chalcopyrite copper gallium selenide in I4̄2d, ε_[110] = -0.5%, uniaxial by HSEsol => calculated band gap 1.3 eV [lab value: unstrained CuGaSe2 (I-42d): band gap 1.69 eV (295 K, E0(A) transition)]
ordered Cd₀.₅Hg₀.₅Te in P3m1 by Stillinger-Weber (force field) => lowest Γ-point phonon frequency excluding acoustic modes (imaginary reported as negative) 45.40 cm⁻¹
intermetallic IrCo in R3̄m by DFT (LDA) => magnetic moment 0.0 μB/atom
TiVHfS6, sheet by revPBE => mean density of states in a window of roughly ±0.2 eV centred on EF 0.436 states/eV per atom, spin polarization around the Fermi energy 77.67 %, maximum local spin moment 0.903 Bohr magnetons
beta-tetrabromosilane, under biaxial strain of +1.5% in the (100) plane, other dimensions fixed by HSE06@PBE => calculated lowest direct bandgap 5.442 eV
magnesium zinc oxide MgZn₂O₃ in Imm2, ε_[010] = +2%, uniaxial by rigid-ion Morse (force field) => cell volume per atom 12 Å^3/atom
zinc indium aluminum oxide ZnInAlO₄ in Imma, ε_[010] = -1.5%, uniaxial by DFT-r2SCAN => length of lattice vector a 5.910 Å, cell length b 6.029 Å, c-axis lattice parameter 8.636 Å, theoretical density 5.854 g cm⁻³, ⟨dNN⟩ 1.968 Å, shortest O–X distance (X in the first shell) 1.912 Å
lead tin titanium oxide Pb₂SnTiO₆ in P4mm by DFT-PBE (remark: doubtful: it includes the strain energy of another functional's geometry) => E_f -1.8 eV/atom
W4Mo3 in Fmm2 by vdW-DF => calculated band gap 0.0 eV
ordered SrZr₀.₅Ti₀.₅O₃ in Pmm2, under an applied pressure of 6 GPa by DFT-r2SCAN => calculated band gap 2.7 eV
ordered CdSe₀.₂₅Te₀.₇₅ in Cm, under biaxial strain of -1.2% in the (100) plane by DFT-r2SCAN => average electron effective mass 0.10 m_e
disilicon dinitride oxide (Si₂N₂O) in Cmc2₁ by DFT-PBE => calculated band gap 4.9 eV
L11 CoPt in R-3m, spins ferromagnetic by DFT-PBEsol => length of lattice vector a 2.664 Å, c-axis lattice parameter 12.74 Å, theoretical density 16.16 g cm⁻³, ⟨dNN⟩ 2.622 Å [lab value: CoPt (P4/mmm): density 15.5 g/cm³]
ordered Zn₀.₅Hg₀.₅Se₀.₅Te₀.₅ in R3m by DFT (LDA) => E_f -0.2 eV/atom
SnSSe, 2D sheet by DFT (LDA) => E_f -0.4 eV/atom
cinnabar-type mercuric telluride by PET-MAD-S 1.6 (machine-learned potential) => cell volume per atom 33 Å^3/atom [lab value: HgTe (F-43m): volume 33.85 Å³/atom (diffraction)]
bismuth(III) sulfide (Bi₂S₃), 2D sheet by DFT (LDA) => electron affinity (EA) 5.5 eV
InAl6 in C2/m by DFT-PBEsol => cell volume per atom 18 Å^3/atom
wurtzite AlAs in P63mc by DFT (LDA) => elastic tensor component C33 154.9 GPa, elastic tensor component C44 34.00 GPa, ν (Hill average) 0.265, Vickers hardness predicted by an empirical model 6.276 GPa, polycrystalline longitudinal elastic wave velocity vl 5.853 km/s, polycrystalline transverse sound velocity 3.311 km/s [lab value: AlAs (F-43m): Poisson's ratio 0.27, longitudinal speed of sound 5.7 km/s (approximate, derived from GaAs/AlAs superlattice line frequencies with elastic model, along growth axis, Raman folded acoustic phonons); AlAs (zincblende, F-43m): hardness 505 kgf/mm²]
ordered PtNiGe₀.₅Si₁.₅ in P4mm, under biaxial strain of +1% in the (001) plane by PET-OMat-S (machine-learned potential) => elastic strain energy 1.685 meV/atom, average in-plane normal stress (+ tensile, − compressive) 1.952 GPa
NiBi2SiO6 in R3 by PBEsol+U (remark: doubtful) => maximum local spin moment 1.740 Bohr magnetons
Ba₃GeO₄ in Pm3̄m by MACE-MPA-0 (machine-learned potential) => E_f -2.0 eV/atom
Ga₂AlPSb₂ in P3m1, under biaxial strain of +2.25% in the (0001) plane, other dimensions fixed by DFT-PBEsol => mean density of states in a window of roughly ±0.2 eV centred on EF 0.059 states/eV per atom, elastic strain energy 10.37 meV/atom, average in-plane normal stress (+ tensile, − compressive) 2.812 GPa
cobalt nickel silicide Co₃NiSi₈ in C2/m, ε_[010] = +0.5%, uniaxial by GFN1-xTB (tight binding) => cell volume per atom 14 Å^3/atom
GaInB2N4 in P2/m by DFT-PBEsol => calculated band gap 1.5 eV
lanthanum yttrium oxide (LaYO₃) in P3̄m1, under biaxial strain of +3.6% in the (0001) plane, other dimensions fixed by DFT (LDA) => elastic strain energy 40.19 meV/atom, average in-plane normal stress (+ tensile, − compressive) 11.84 GPa
platinum nitride Pt₃N in P6₃22 by PET-OMat-S (machine-learned potential) (remark: without LO-TO splitting) => ω_max(Γ) 368 cm⁻¹
WHf₃Se₂Te₆ in P3m1 by revPBE => mean density of states in a window of roughly ±0.4 eV centred on EF 0.399 states/eV per atom
intermetallic La₂Au₄AgSn in R3̄m by DFT-PBE => E_f -0.7 eV/atom
ScInZn₂Al₂O₈ in Pm, under an applied pressure of 3 GPa by DFT-PBE => calculated band gap 2.4 eV
lithium metaarsenite (LiAsO₂) in P3m1 by PBE+D3(BJ) => calculated band gap 1.8 eV
rhombohedral LAO in R3̄c, under biaxial strain of +3% in the (112̄0) plane, other dimensions fixed by DFT (LDA) (remark: without LO-TO splitting) => ω_max(Γ) 707 cm⁻¹